DFT results

formula & symmetry & case & functional & volume per atom [Å³/atom] & measured \\
\hline
Zn$_3$Se$_2$S & #6 & - & PBEsol & 21 & - \\
Ti$_2$MnFeIr$_2$Al$_2$ & #115 & - & r2SCAN & 13 & - \\
Ag$_2$Ga$_2$STe$_3$ & #1 & - & PBEsol & 27 & - \\
1T-tantalum(IV) sulfide & - & - & rev-vdW-DF2 & 19 & TaS2 (Fmm2): volume = 35.06 Å³/atom (diffraction) \\
monoclinic NiCo$_2$Se$_4$ & #12 & - & SevenNet-l3i5 (machine-learned potential) & 17 & - \\
La$_2$Bi$_4$O$_8$BrCl & #139 & - & r2SCAN & 18 & - \\
PtAg & #166 & +0.5% biaxial strain in the (0001) plane & PET-OMat-S (machine-learned potential) & 16 & - \\
PbSnS$_2$ & #38 & - & r²SCAN+rVV10 & 25 & - \\
In5Ga3Se8 & P3m1 & +2% uniaxial strain along [11-20] & MACE-MPA-0+D3(BJ) (machine-learned potential) & 29 & - \\
TiCo$_5$ & #216 & +1.5% biaxial strain in the (001) plane & LDA & 11 & - \\
PbHg$_2$S$_3$ & #156 & - & MACE-MPA-0 (machine-learned potential) & 30 & - \\
FeCo$_3$Pd & #1 & P1 order & PBEsol & 12 & - \\